## NbZr2CN2 [No. 44]
PBEsol results
remark: without LO-TO splitting
highest Γ-point phonon frequency: 632 cm⁻¹

## post-perovskite MgGeO3, ε_[010] = +0.75%, uniaxial
r2SCAN results
remark: without LO-TO splitting
highest Γ-point phonon frequency: 753 cm⁻¹
measured: unstrained MgGeO3 (R-3): highest zone-centre phonon = 719 cm⁻¹ (powder, 293 K, Raman spectroscopy)

## MgHgZnCdTe4 [Cm], -3% biaxial strain in the (010) plane, other dimensions held
SevenNet-l3i5 (machine-learned potential) results
remark: without LO-TO splitting
highest Γ-point phonon frequency: 251 cm⁻¹

## NiAs-type TiSe, (11-20)-plane biaxial strain: -1%
PBEsol results
remark: without LO-TO splitting
highest Γ-point phonon frequency: 282 cm⁻¹

## Hg4CdSe2Te3 [No. 44], (010)-plane biaxial strain: -0.5%
r2SCAN results
remark: without LO-TO splitting
highest Γ-point phonon frequency: 171 cm⁻¹

## La2ZnGe [No. 225]
PBEsol results
remark: without LO-TO splitting
highest Γ-point phonon frequency: 139 cm⁻¹

## Tl2ZrF6 [No. 164], +3% biaxial strain in (0001), no Poisson relaxation
r2SCAN results
remark: without LO-TO splitting
highest Γ-point phonon frequency: 562 cm⁻¹

## Cu3PS4 [No. 215], in the Cu3PSe4 lattice
r2SCAN results
remark: without LO-TO splitting
highest Γ-point phonon frequency: 359 cm⁻¹
measured: unstrained Cu3PS4 (Pmn21): highest zone-centre phonon = 539 cm⁻¹ (298 K, A' mode, IR and Raman)

## In2Ga2N3As [No. 25], (010)-plane biaxial strain: +2.4%
PBEsol results
remark: without LO-TO splitting
highest Γ-point phonon frequency: 529 cm⁻¹

## YBS3 [C2/m], +0.75% biaxial strain in the (001) plane
PBEsol results
remark: without LO-TO splitting
highest Γ-point phonon frequency: 681 cm⁻¹

## Ga5P4As [No. 119]
PBEsol results
remark: without LO-TO splitting
highest Γ-point phonon frequency: 378 cm⁻¹

## Ag5Cu3 [No. 123], ε = +1.5% along [110], all other strain components zero
PET-OMat-S (machine-learned potential) results
remark: without LO-TO splitting
highest Γ-point phonon frequency: 213 cm⁻¹